Calculated properties

GW (G0W0 from PBE) predicts that wurtzite CdTe (P63mc) has a computed energy gap of 1.51 eV. Experimentally, CdTe (P63mc) has a band gap of 1.47 eV (film, UV-Vis absorption). vdW-DF predicts that S10Sn4Zr (No. 164) (-1.6% biaxial strain in the (0001) plane) has a computed energy gap of 1.09 eV. LAK predicts that ordered Ga0.75Al0.25Sb (No. 160) (+2.25% shear strain between [0001] and [1-100]) has a computed energy gap of 0.85 eV. RPBE gives O6Si2Sn (No. 21) a computed energy gap of 2.98 eV.